Calculated properties

| Crystal | Symmetry | Case | experimental value | Theory | Remark | Result |
|---|---|---|---|---|---|---|
| chalcopyrite ZnGeP$_{2}$ | I$\bar{4}$2d, no. 122 | -3% equibiaxial strain in (001) | unstrained ZnGeP2 (chalcopyrite, I-42d): hole mass = 0.5 m_e | mBJ | - | hole mass (harmonic mean over directions) 0.278 m_e |
| rock-salt ZrN | - | - | volume = 11.99 Å³/atom (diffraction) | PET-OMAD-S (machine-learned potential) | - | volume 11.8 Å³/atom |
| Sb | Pm$\bar{3}$m, no. 221 | - | - | PBE | - | mean Fermi velocity 15.81 10⁵ m/s |
| Ba3Mg2ZnB3O9F3 | R3, no. 146 | - | - | PBE | - | calculated smallest direct gap 4.131 eV |
| Mn3Fe2Ni5 | P4/mmm | +0.75% biaxial strain in the (001) plane | - | PBE | - | net moment 1.99 μB/atom |
| HfSSe | - | ultrathin sheet | - | MS2 | - | energy of formation -1.52 eV/atom |
| InAlN2 | Cm | -0.8% biaxial strain in the (001) plane | Al0.5In0.5N (alloy, wurtzite, P63mc): optical gap = 2.56 eV (film, sputtered on sapphire, degenerate n-type 10^20-10^21 cm-3, Burstein-Moss shifted) | HSE06@PBE | - | calculated smallest direct gap 2.247 eV |
| SiSe$_{2}$ | P6$_{2}$22, no. 180 | - | SiSe2 (phase not stated): band gap = 2.4 eV | rSCAN | - | calculated band gap 1.23 eV |
| ZnSiN2 | R3m | - | - | mBJ | - | hole mass (harmonic mean over directions) 0.782 m_e |
| ZnGeTi2O6 | R3 | - | - | PBE | - | bulk modulus 133 GPa |
| TiMo3 | R-3m | - | - | PET-OMAD-S (machine-learned potential) | - | bulk modulus 217 GPa |
| Cs$_{2}$ClBr | C2/m, no. 12 | +0.8% equibiaxial strain in (001) | - | PBE | - | lattice constant a 17.09 Å; lattice constant b 5.153 Å; lattice constant c 8.806 Å; density 3.312 g/cm³; mean distance to the nearest neighbour 3.595 Å; shortest distance from Br to its first shell of neighbours 3.632 Å |
| MoTiCr$_{2}$N$_{4}$ | P2/m, no. 10 | - | - | r2SCAN | doubtful | net moment 0.49 μB/atom |
| B2 RuAl | - | +1.5% equibiaxial strain in (111) | - | PBEsol | - | lowest optical phonon at the zone centre (negative if imaginary) 298.7 cm⁻¹ |
| monoclinic BaBiO$_{3}$ | C2/m, no. 12 | - | volume = 16.51 Å³/atom (diffraction) | SevenNet-0 (machine-learned potential) | - | volume 17.2 Å³/atom |
| InGa$_{2}$AlO$_{6}$ | R3, no. 146 | - | - | PBEsol | - | mean electron mass 0.23 m_e |
| HfNb2TiC4 | R3m | - | - | PBEsol | - | volume 11.0 Å³/atom |
| MoSiC$_{2}$ | P3m1, no. 156 | ordered, space group P3m1, 25% unlike pairs | - | PBE | - | lattice constant a 3.120 Å; lattice constant c 11.03 Å; density 5.291 g/cm³; mean distance to the nearest neighbour 1.926 Å |
| Li2SO3 | Cc | - | - | WC | - | calculated smallest direct gap 4.857 eV |
| ScInN$_{2}$ | R$\bar{3}$m, no. 166 | - | - | PBEsol | - | energy relative to the P3m1 order 11.86 meV/atom |
| YSc$_{4}$N$_{5}$ | Immm, no. 71 | -0.8% equibiaxial strain in (001) | - | PBEsol | - | calculated band gap 0.00 eV |
| cubic ScN | - | -1.2% strain applied along the [110] axis | unstrained ScN (Fm-3m): volume = 11.39 Å³/atom (diffraction) | SCAN | - | volume 11.3 Å³/atom |
| 4H-SiC | P63mc | started as P63mc (form 2) | - | non-SCC DFTB (tight binding) | doubtful: it includes the strain energy of another functional's geometry | energy relative to the P3m1 structure -731.3 meV/atom |
| Pb$_{2}$BiTaO$_{6}$ | Pmm2, no. 25 | - | - | r2SCAN+rVV10 | - | volume 16.5 Å³/atom |